Computed values

1. orthorhombic Li3AlF6 in Pna2_1, #33: HSE06 hybrid DFT computed band-gap energy 10.70 eV
2. cubic PbSn5N8 in F-43m, #216: DD-r²SCANH with spin-orbit coupling computed band-gap energy 1.03 eV
3. trigonal Sc2Ir3Al in P-3m1, #164: r2SCAN meta-GGA computed band-gap energy 0.00 eV
4. rhombohedral CsLuTe2 in R-3m, #166: HSE06 hybrid DFT computed band-gap energy 2.01 eV
5. tetragonal BS in P4_2/m, #84: HSE06 hybrid DFT computed band-gap energy 2.74 eV; vs experimental value: BS (rhombohedral layered r-BS, R-3m): band gap 3.1 eV (powder, 300 K, UV-visible absorption spectroscopy)
6. HgCrF8 in Cmmm: HSE06 hybrid DFT computed band-gap energy 1.06 eV
7. rhombohedral BiInBr6 in R-3, #148: DD-RSH-CAM with spin-orbit coupling computed band-gap energy 3.20 eV
8. NaCl-type BaO: HSE06 hybrid DFT computed band-gap energy 3.32 eV; vs experimental value: band gap 4.0 eV (rocksalt)
9. wurtzite MgTe: HSE06 hybrid DFT computed band-gap energy 3.37 eV; vs experimental value: band gap 3.49 eV (β, wurtzite, direct)
10. Zn3In2Te6 in R3: HSE06+D3 computed band-gap energy 1.57 eV
11. NbS2ICl in P-1: HSE06 hybrid DFT computed band-gap energy 2.23 eV
12. Ba2Cd2SbAs2 in C2/m: HSE06 hybrid DFT computed band-gap energy 0.60 eV
13. trigonal NaLiZnTe2 in P3m1, #156: HSE06 hybrid DFT computed band-gap energy 1.82 eV
14. CuAu-ordered CuGaS2 in P-4m2: HSE06 hybrid DFT computed band-gap energy 1.74 eV; vs experimental value: CuGaS2 (phase not stated): band gap 2.4 eV (approximate)
15. orthorhombic Tl2MoO4 in P2_12_12_1, #19: HSE06 hybrid DFT computed band-gap energy 4.07 eV
16. Na3VO4 in P21: HSE06 hybrid DFT computed band-gap energy 5.44 eV
17. monoclinic Cu2CdGeS4 in Pc, #7: HSE06 hybrid DFT computed band-gap energy 1.70 eV; vs experimental value: Cu2CdGeS4 (orthorhombic, Pmn21): band gap 2.05 eV
18. Sr3As2O2Te4 in C2: HSE06 hybrid DFT computed band-gap energy 1.86 eV
19. orthorhombic CsCaICl2 in Cmcm, #63: DD-RSH-CAM with spin-orbit coupling computed band-gap energy 6.33 eV
20. rhombohedral K2LiAlH3F3 in R-3m, #166: HSE06 hybrid DFT computed band-gap energy 4.56 eV
21. tetragonal RbPt4Si4 in I4/m, #87: r2SCAN meta-GGA computed band-gap energy 0.00 eV
22. monoclinic SrCdSn2O6 in C2/m, #12: HSE06 hybrid DFT computed band-gap energy 3.71 eV
23. orthorhombic BaNbO2N in Ima2, #46: HSE06 hybrid DFT computed band-gap energy 1.02 eV; vs experimental value: BaNbO2N (alloy, Pm-3m): band gap 1.8 eV (optical absorption edge)
24. Pb2CdWO6 in R3: HSE06 hybrid DFT computed band-gap energy 3.78 eV
25. layered perovskite K2MgF4: HSE06 hybrid DFT computed band-gap energy 8.73 eV
26. Ho3Mg2Si2P2 in R-3m: r2SCAN meta-GGA (remark: 4f levels left out) computed band-gap energy 0.00 eV
27. stibnite Sb2S3 in Pnma, #62: HSE06 hybrid DFT computed band-gap energy 1.82 eV; vs experimental value: band gap 1.7 eV (orthorhombic, 300 K)
28. orthorhombic ZnAsP in Pna2_1, #33: r²SCANh computed band-gap energy 2.06 eV
29. hexagonal Mg3BeAl3Si2 in P-62m, #189: r2SCAN meta-GGA computed band-gap energy 0.00 eV
30. Li2BeZnP2 in P4/nmm: HSE06 hybrid DFT computed band-gap energy 1.54 eV
31. orthorhombic ordered MgIn0.5Ga0.5 in Pmma, #51, spin polarization neglected: r2SCAN meta-GGA computed band-gap energy 0.00 eV
32. TlHgF2 in C2/m: HSE06 hybrid DFT computed band-gap energy 2.67 eV